DFT results

Within TASK, PbAg2S2 (space group P-3m1) is found to have a calculated energy gap of 1.23 eV.
tetragonal CaPbSe2 (space group P4/mmm, #123) was studied in HSE06, where its calculated energy gap equals 1.10 eV.
Co3Ga2Ge2 (space group Immm) was studied in HSE06, where its calculated energy gap equals 0.00 eV.
orthorhombic CsAuSe (space group Cmcm, #63) was studied in GW (G₀W₀@PBE), where its calculated energy gap equals 2.89 eV.
trigonal InGa2Al3As6 (space group P3m1, #156) (under biaxial strain of +3% in the (0001) plane) was studied in HSE06, where its calculated energy gap equals 1.01 eV.
Within TASK, monoclinic ordered ZnS0.25Se0.75 (space group Cm, #8) (under biaxial strain of -1% in the (001) plane) is found to have a calculated energy gap of 3.00 eV.
Within r²SCAN+SOC, monoclinic CoBr3 (space group C2/m, #12) (same cell size and shape as RhBr3) is found to have a calculated energy gap of 1.24 eV.
orthorhombic AgI (space group Cmme, #67) was studied in DD-RSH-CAM, where its calculated energy gap equals 3.60 eV. Experiment gives AgI (phase not stated) a band gap of 2.8 eV (298 K).
TiNbSb (space group I4mm) was studied in PBEsol, where its calculated energy gap equals 0.00 eV.
Within HSE06, monoclinic Cd5ZnTe2S2Se2 (space group Cm, #8) is found to have a calculated energy gap of 1.26 eV.
tetragonal Cu3AsSe4 (space group I-42m, #121) was studied in HSE03 (remark: doubtful), where its calculated energy gap equals 0.21 eV. As measured, it has a band gap of 0.88 eV (298 K).
Within HSEsol, tetragonal BeHgPb2As4 (space group I-42m, #121) (same cell size and shape as BeHgSn2As4) is found to have a calculated energy gap of 0.00 eV.
Within HSE06, zinc-blende InP (space group F-43m) (+1% biaxial strain in the (110) plane) is found to have a calculated energy gap of 1.21 eV. In experiments on unstrained InP (F-43m), the band gap is 1.35 eV (300 K).
tetragonal CdSiN2 (space group I-42d, #122) (under biaxial strain of +1.2% in the (001) plane) was studied in DD-RSH-CAM, where its calculated energy gap equals 3.46 eV.
Within DD-r²SCANH, monoclinic Sc2S3 (space group C2/m, #12) (-2.25% [010] uniaxial strain, lateral dimensions fixed) is found to have a calculated energy gap of 2.20 eV. In experiments on unstrained Sc2S3 (Fddd), the band gap is 2.53 eV (powder, diffuse reflection spectroscopy).
TiPdZn2 (space group Pmmn) was studied in HSE06, where its calculated energy gap equals 0.00 eV.
Within HSE06, tetragonal PbO2 (space group I4/m, #87) (-1.5% [110] uniaxial strain) is found to have a calculated energy gap of 1.49 eV. In the lab, unstrained PbO2 (β, P42/mnm) shows an optical gap of 1.7 eV.
orthorhombic HfPbGe2O8 (space group Cmm2, #35) was studied in HSE06, where its calculated energy gap equals 2.53 eV.
Within HSE06, ScZrGa (space group P4/nmm) is found to have a calculated energy gap of 0.00 eV.
MoCo2 (space group Immm) (+1% biaxial strain in the (001) plane) was studied in PBEsol, where its calculated energy gap equals 0.00 eV.
Within PBEsol0, Li3As (space group Fm-3m) is found to have a calculated energy gap of 2.50 eV.
tetragonal CdSnP2 (space group I-42d, #122) (same cell size and shape as ZnSnP2) was studied in HSE03, where its calculated energy gap equals 1.66 eV. Experimentally, unstrained CdSnP2 (chalcopyrite, I-42d) has a band gap of 1.17 eV (direct, lowest interband transition A).
orthorhombic ordered GaP0.8As0.2 (space group Imm2, #44) was studied in HSE06, where its calculated energy gap equals 2.16 eV. Experiment gives GaP0.8As0.2 (alloy, F-43m) a band gap of 2.2 eV (300 K).
Within r²SCAN+D3(BJ), monoclinic LuAlCl6 (space group C2, #5) is found to have a calculated energy gap of 5.27 eV.
monoclinic ordered Hf0.5Ti0.5Se2 (space group C2/c, #15) was studied in TPSS, where its calculated energy gap equals 0.00 eV.
Within PBEsol, tetragonal YTiAl (space group P4/nmm, #129) (same cell size and shape as YHfAl) is found to have a calculated energy gap of 0.00 eV.
Within PBE0, Rb2TiF4Cl2 (space group C2/m) is found to have a calculated energy gap of 5.76 eV.
Within HSE12, hexagonal Nb2PbC (space group P63/mmc, #194) is found to have a calculated energy gap of 0.00 eV.
h-MgO (space group P63/mmc) (-0.75% biaxial strain in the (11-20) plane) was studied in HSE06, where its calculated energy gap equals 5.10 eV. When unstrained MgO (Fm-3m) is measured, the band gap is 7.77 eV (reflectance).
Within LDA, trigonal HfTiSe2Te2 (space group P-3m1, #164) (+1.5% [11-20] uniaxial strain) is found to have a calculated energy gap of 0.00 eV.
Within DD-r²SCANH, chalcopyrite MgSiP2 (-1.5% [001] uniaxial strain) is found to have a calculated energy gap of 2.06 eV. Experiment gives unstrained MgSiP2 (chalcopyrite, I-42d) a band gap of 2.34 eV (UV-vis-NIR transmittance).
Within evGW0@r²SCAN, AgCuAl2Te4 (space group I-4) is found to have a calculated energy gap of 2.07 eV.